First-principles data

| formula | symmetry | case | functional | remark | result | experimental value |
|---|---|---|---|---|---|---|
| fcc Ca | Fm-3m | - | PET-OMAD-S (machine-learned potential) | - | volume per atom 40.5 A^3/atom | volume 43.63 Å³/atom (299 K, diffraction) |
| B32 lithium aluminide | - | at a pressure of 12 GPa | PBE | - | DOS near E_F (about ±0.2 eV) 0.155 states/eV per atom; average electron speed at the Fermi level 5.223 10⁵ m/s | - |
| 4H-cadmium diiodide | - | - | PBE+D3(BJ) | - | volume per atom 35.4 A^3/atom | CdI2 (P3m1): volume 35.48 Å³/atom (diffraction) |
| ZrGeSi2O8 | Cmm2 | - | SevenNet-0+D3(BJ) (machine-learned potential) | - | lowest zone-center optical phonon frequency (negative if imaginary) 80.10 cm^-1 | - |
| rock-salt stannous selenide | - | - | PBEsol | - | volume per atom 26.3 A^3/atom | volume 27.27 Å³/atom (diffraction) |
| NaCrSe2 | C2/m | at a pressure of 3 GPa | HSE06 | not the ground state | calculated band gap 1.35 eV | - |
| MgTl2C2 | P-3m1 | - | PET-OMat-S (machine-learned potential) | - | elastic stiffness coefficient c44 1.72 GPa; Voigt-Reuss-Hill Poisson ratio ν_VRH 0.422 | - |
| BiSbS3 | - | two-dimensional (2D) nanosheet, lattice parameters set to BiSbSe3 values | HSE06@PBE | doubtful | E_vac − E_CBM 5.53 eV | - |